DFT results

compound	symmetry	system	functional	remark	result	measured
beryllium dichloride	P3̄m1, #164	freestanding sheet, 1 layer	LDA	-	conduction band minimum below the vacuum level 1.60 eV	-
Ta₂VC₃	Immm, #71	-	PBEsol	-	lowest zone-center optical phonon frequency (negative if imaginary) 144.5 cm-1	-
FeCoB (110) surface	Fmmm, #69	3.5 Å film	PBEsol	-	net spin moment 1.11 μB/atom	-
SnSiO₄ (100) surface	Pmn2₁, #31	8.9 Å film	PBE+D3	-	conduction band minimum below the vacuum level 5.79 eV	-
chalcopyrite copper gallium selenide (110) surface	-	7.8 Å film	r2SCAN	-	conduction band minimum below the vacuum level 3.75 eV	CuGaSe2 (I-42d): electron affinity 4 eV
ZrTaCN	R3m	(11-20) surface, 6.4 Å film	MS2	-	near-Fermi-level density of states (DOS, window half-width ≈ 0.2 eV) 0.425 states/eV per atom	-
Bi3As5	R3m	-	PBEsol+D3(BJ)	-	near-Fermi-level density of states (DOS, window half-width ≈ 0.4 eV) 0.214 states/eV per atom	-
ThWB₄	Cmmm, #65	substitutional Mo impurity at the W site, 1 in 4	PET-OMat-S (machine-learned potential)	-	substitution energy -0.33 eV	-
2-manganese tetraphosphide	-	substitutional Fe impurity at the Mn site, 16.7% Fe	PBE	-	lattice parameter a 5.116 Å; b-axis lattice constant 5.854 Å; lattice parameter c 5.874 Å; mean dopant–neighbour distance over the 6 closest atoms 2.266 Å; relative change in volume per atom 0.437 %	-
M'-YTaO4	P2/c	W substituting for Ta, 1 in 4	PBEsol	-	lattice parameter a 5.106 Å; b-axis lattice constant 5.430 Å; lattice parameter c 5.275 Å; mean dopant–neighbour distance over the 6 closest atoms 2.005 Å; relative change in volume per atom -0.095 %	-
hexagonal perovskite cesium magnesium trichloride	-	neutral Cl monovacancy, 30-atom cell	PBE	-	average outward movement of the atoms coordinating the defect site -0.034 Å; greatest distance moved by any host atom 0.095 Å	-
Gadox (Gd₂O₂S)	-	-	SevenNet-l3i5 (machine-learned potential)	-	volume 17.4 Å^3/atom	volume 17.12 Å³/atom (diffraction)
InTaS2Se2	P21/c	(001) surface, 6.3 Å film	PBE	-	conduction band minimum below the vacuum level 4.88 eV	-
YNiAl	P6̄2m, #189	-	r2SCAN	-	lattice parameter a 6.936 Å; lattice parameter c 3.894 Å; mass per unit volume 5.360 g/cm³; mean distance to the closest neighbouring atom 2.681 Å; average bond length from Ni to its 6 closest atoms 2.703 Å	a = 7.04, c = 3.84 Å (ZrNiAl type)
Al2Ga2AsPSb2	Pm	neutral Al-on-Sb antisite (site 2 of 2), 32-atom cell, from the pure elements	revPBE	doubtful: it includes the strain energy of another functional's geometry	defect formation enthalpy ΔHf 1.73 eV	-
CsRbCl₂	P3̄m1, #164	-	HSE06@PBE	-	calculated lowest direct bandgap 6.320 eV	-
molybdenite (molybdenum(IV) sulfide)	P6₃/mmc, #194	substitutional N impurity at the S site, 1 in 16	LDA	-	calculated energy separation between the highest filled and lowest empty states 0.000 eV	-
MnZnTe₂ (001) surface	Pnnm, #58	4.2 Å film	LDA	-	spin polarization around the Fermi energy 7.93 %; largest atomic spin magnetic moment 3.828 μB	-
L12 TiNi3	Pm-3m	-	PBE	-	isotropic shear modulus μ (Hill approximation) 93.06 GPa; isotropic Young's modulus in the Voigt–Reuss–Hill (VRH) scheme 240.0 GPa; highest phonon frequency at q = 0 for the cell used in the calculation 264.8 cm-1; intraband plasma frequency ωp (isotropic average) 2.495 eV; direction-averaged ρλ 32.55 10⁻¹⁶ Ω m²; mixing energy relative to Ti and Ni in the Fm3̄m structure -485.4 meV atom⁻¹	-
lead titanium oxide	Pmm2, #25	substitutional P impurity at the O site (site 1 of 3), under +0.75% of biaxial strain in the (100) plane, 1 in 18	PBEsol	-	lattice parameter a 4.097 Å; b-axis lattice constant 3.903 Å; lattice parameter c 4.241 Å; mean dopant–neighbour distance over the 2 closest atoms 2.423 Å; relative change in volume per atom 6.453 %	-
InAlN₂	Cm, #8	substitutional C impurity at the N site (site 6 of 6), 1 in 18	PBE	doubtful	calculated energy separation between the highest filled and lowest empty states 0.081 eV	-
ZrNi2	Fd-3m	neutral Ni-on-Zr antisite, 24-atom cell	LAK	-	near-Fermi-level density of states (DOS, window half-width ≈ 0.4 eV) 0.789 states/eV per atom	-
PbGeSSe	Pmn21	-	GLLB-SC	-	calculated lowest direct bandgap 0.854 eV	-
magnesium tetrahydroaluminate	-	neutral Al monovacancy in a sheet, 44-atom cell	HSE06@PBE	doubtful	conduction band minimum below the vacuum level 3.96 eV	-